DFT results

When tetragonal AlIn3Pd4(1 1 0) (#123) (8.9 Å thin film) is calculated with HSE12, the calculated band gap is 0.00 eV. We ran HISS on cubic Bi5Se8 (#216) and found that its calculated band gap is 0.00 eV. When the (001) surface of W3Cr2 (P4/mmm) (7.6 Å film) is calculated with HSE, the calculated band gap is 0.00 eV. When CdZnGe2As4 (I-4) is calculated with LDA+U (remark: doubtful: the gap is so narrow that the bands may be crossed or inverted), the calculated band gap is 0.06 eV. We ran LDA on tetragonal AlPd2Zr2Sb(1 1 0) (#122) (11.0 Å thin film) and found that its calculated band gap is 0.00 eV. We ran LDA on rhombohedral AlZn8Pt6 (#148) and found that its calculated band gap is 0.00 eV. When the (111) surface of Cu3Sn (Pm-3m) (6.6 Å film) is calculated with r²SCAN, the calculated band gap is 0.00 eV. In the lab, bulk Cu3Sn (phase not stated) shows a band gap of 0 eV (a metal, no gap). We ran HSE on a (11-20) film of LaScP2 (about 12 Å thick (on the ordered crystal's own axes), with Lu for the outermost La) and found that its calculated band gap is 0.00 eV. When trigonal SnPdAuAg(11-20) (#156) (6.2 Å thin film) is calculated with GGA-PBEsol, the calculated band gap is 0.00 eV. When delafossite CuScO2(11-20) (#166) (9.6 Å thin film) is calculated with HISS, the calculated band gap is 4.17 eV. When bulk CuScO2 (3-layer polytype, R-3m) is measured, the optical gap is 3.88 eV (powder, UV-vis absorption spectra). When tetragonal Al2Nb3(1 0 0) (#127) (17.4 Å thin film) is calculated with mBEEF, the calculated band gap is 0.00 eV. We ran PBEsol+DMFT on VCo3 (Pm-3m) and found that its calculated band gap is 0.00 eV. We ran r²SCAN on orthorhombic perovskite ZrSrO3 (#62) and found that its calculated band gap is 4.26 eV. We ran revTPSS on tetragonal SnGe5Si2 (#82) and found that its calculated band gap is 0.22 eV. When rhombohedral In4ZnP4S(11-20) (#160) (4.1 Å thin film) is calculated with HSE12s, the calculated band gap is 2.39 eV. When cubic Cu2LiSi (#225) is calculated with HSE12s, the calculated band gap is 0.00 eV.